Calculated properties

Crystal & Space group & System & Functional & Mean atomic volume [Å³/atom] & lab value \\
\hline
MnPt$_4$Ni$_3$ & P4mm, no. 99 & - & PET-OMat-S (machine-learned potential) & 13.7 & - \\
SnSSe & P3m1, no. 156 & ordering with P3m1 symmetry, 10% of pairs unlike & PBE+D3(BJ) & 23.9 & - \\
Mn2SeTe & P2/m & - & PET-OMat-S (machine-learned potential) & 22.3 & - \\
CuSe & Fm-3m & - & PBE+D3(BJ) & 16.3 & CuSe (P63/mmc): volume = 19.31 Å³/atom (diffraction) \\
zinc-blende cadmium sulfide & - & - & r2SCAN & 25.3 & volume = 24.81 Å³/atom (diffraction) \\
AlVC2 & P3m1 & -1% biaxial strain in the (0001) plane & PBE & 11.3 & - \\
CsRbPtCl$_6$ & F$\bar{4}$3m, no. 216 & at 4.5 GPa & LDA & 22.2 & - \\
Na2HCl & R-3m & +1% biaxial strain in the (0001) plane & revTPSS & 18.9 & - \\
TaVO$_5$ & I4mm, no. 107 & - & SevenNet-0 (machine-learned potential) & 17.6 & TaVO5 (Pnma): volume = 16.19 Å³/atom (diffraction) \\
HfPtSi & Pnma, no. 62 & +1.5% uniaxial deformation along [001] & PET-OMat-S+D3(BJ) (machine-learned potential) & 15.8 & unstrained HfPtSi (Pnma): volume = 15.91 Å³/atom (diffraction) \\
Nb$_2$SiC & P4/mmm, no. 123 & biaxially strained by +2% in the (001) plane & MACE-MPA-0 (machine-learned potential) & 14.4 & - \\
ZrGe$_2$SiO$_8$ & Cmmm, no. 65 & biaxially strained by -1.6% in the (001) plane & rigid-ion Morse (force field) & 9.7 & - \\
Sn$_5$SSe$_9$ & P3m1, no. 156 & - & PBE+D3(BJ) & 25.3 & - \\
Sn$_4$SiGe$_5$ & R3m, no. 160 & - & GFN1-xTB (tight binding) & 27.3 & - \\
InAlCO & P3m1 & - & PET-OMAD-S (machine-learned potential) & 13.7 & - \\
ZrSiC$_2$ & R3m, no. 160 & - & r2SCAN & 13.3 & - \\
Nb$_4$CN$_3$ & Cmmm, no. 65 & - & PBE & 11.0 & - \\
Ru3PtPdNi & Pmm2 & +1% biaxial strain in the (001) plane & CHGNet 0.3.0 (machine-learned potential) & 14.2 & - \\
Au2Cu2InBi & I4mm & - & r2SCAN & 19.0 & - \\
Nb$_3$Ta$_3$PtAl & R3, no. 146 & biaxially strained by +0.75% in the (0001) plane & PET-OMAD-S (machine-learned potential) & 17.1 & - \\
GaAl$_3$N$_4$ & P$\bar{4}$m2, no. 115 & biaxially strained by -2.4% in the (110) plane & r2SCAN & 10.4 & - \\
ScInGa$_2$O$_6$ & R3, no. 146 & -2.4% uniaxial deformation along [1$\bar{1}$00] & PBEsol & 10.8 & - \\
Ga$_3$YN$_4$ & Cm, no. 8 & - & PET-OMAD-S (machine-learned potential) & 12.9 & - \\
Mo$_4$S$_4$Se$_3$Te & P3m1, no. 156 & - & PBE+D3(BJ) & 18.9 & - \\